DFT results

With r2SCAN meta-GGA, we obtain for InBSb2 (No. 160) a mean atomic volume of 26.3 Å^3/atom.
Calculations on Zr2Te2SeS (No. 156) with PBE+D3(BJ) yield a mean atomic volume of 25.9 Å^3/atom.
Calculations on HfZr6TiN8 (No. 10) with SevenNet-l3i5 (machine-learned potential) yield a mean atomic volume of 11.9 Å^3/atom.
Calculations on indium fluoride (InF3) (No. 221) (-3.6% (001) biaxial strain) with DFT (PBEsol) yield a mean atomic volume of 16.6 Å^3/atom. In experiments on unstrained InF3 (R-3c), the volume is 15.19 Å³/atom (diffraction).
With DFT (PBEsol), we obtain for tetragonal zirconium dioxide (+3.6% (001) biaxial strain) a mean atomic volume of 11.8 Å^3/atom. Measurements on unstrained ZrO2 (P42/nmc) find a volume of 11.16 Å³/atom (diffraction).
Calculations on Al4AsSb3 (No. 38) with SCAN yield a mean atomic volume of 27.7 Å^3/atom.
With r2SCAN meta-GGA, we obtain for In5GaAs6 (No. 115) (pressurized to 1.5 GPa) a mean atomic volume of 26.8 Å^3/atom.
With PET-OMat-S (machine-learned potential), we obtain for ScInN2 (No. 164) a mean atomic volume of 12.3 Å^3/atom.